r2SCAN gives cubic Mn6ZnGaC2 (manganese zinc gallium carbide) in #225 a cell volume per atom of 12.6 Å³/atom.
r2SCAN+rVV10 gives Mg5GeAs2 in R-3m a heat of formation of -0.59 eV per atom.
r2SCAN gives orthorhombic silver chromate a heat of formation of -1.18 eV per atom. In the lab, it shows a formation enthalpy of -731.5 kJ/mol, or -1.083 eV/atom (298 K, Barin's thermochemical tables).
HSE06+D3 predicts that SO3I2Cl in P-1 has a heat of formation of -0.65 eV per atom.